When BaMnSb₂ (I4/mmm, #139) is calculated with MACE-MPA-0 (machine-learned potential), the volume per atom is 31 A^3/atom. When it is measured, the volume is 31.22 Å³/atom (diffraction). We ran GGA-PBE on CuPt-ordered InGaSb2 (R3m) (+1.2% uniaxial strain along [0001]) and found that its volume per atom is 34 A^3/atom. We ran EAM (force field) on CoPt₃Cu₂ (P3m1, #156) (-3% biaxial strain in the (11-20) plane) and found that its volume per atom is 13 A^3/atom. When LiGaSn2As4 (I-4) (at 3 GPa) is calculated with MACE-MPA-0 (machine-learned potential), the volume per atom is 25 A^3/atom. We ran GGA-PBE on rock salt MnS (remark: not the ground state) and found that its volume per atom is 16 A^3/atom. Measurements on MnS (Fm-3m) find a volume of 17.82 Å³/atom (diffraction). We ran GGA-PBE on PbFCl-type ZrOS (+1.5% biaxial strain in the (001) plane) and found that its volume per atom is 14 A^3/atom. Experimentally, unstrained ZrOS (P213) has a volume of 15.40 Å³/atom (diffraction). When Ti₄MoN₅ (R3̄m, #166) is calculated with PET-OMat-S (machine-learned potential), the volume per atom is 10 A^3/atom. When W3MoS6Se2 (Imm2) (+1% biaxial strain in the (010) plane) is calculated with LDA, the volume per atom is 18 A^3/atom. When SiC (P6₃/mmc, #194) is calculated with GFN1-xTB (tight binding), the volume per atom is 10 A^3/atom. When SiC (R3m) is measured, the volume is 10.33 Å³/atom (diffraction). When rock salt TiN is calculated with GFN1-xTB (tight binding), the volume per atom is 9 A^3/atom. In experiments on it, the volume is 9.49 Å³/atom (diffraction). When InGaS₂ (I222, #23) is calculated with vdW-DF, the volume per atom is 26 A^3/atom. When PbSi₃CGe₃ (R3m, #160) (at 1.5 GPa) is calculated with MACE-MPA-0 (machine-learned potential) (remark: doubtful: it relaxed to a cell whose proportions differ from the given one's by over 8%), the volume per atom is 20 A^3/atom.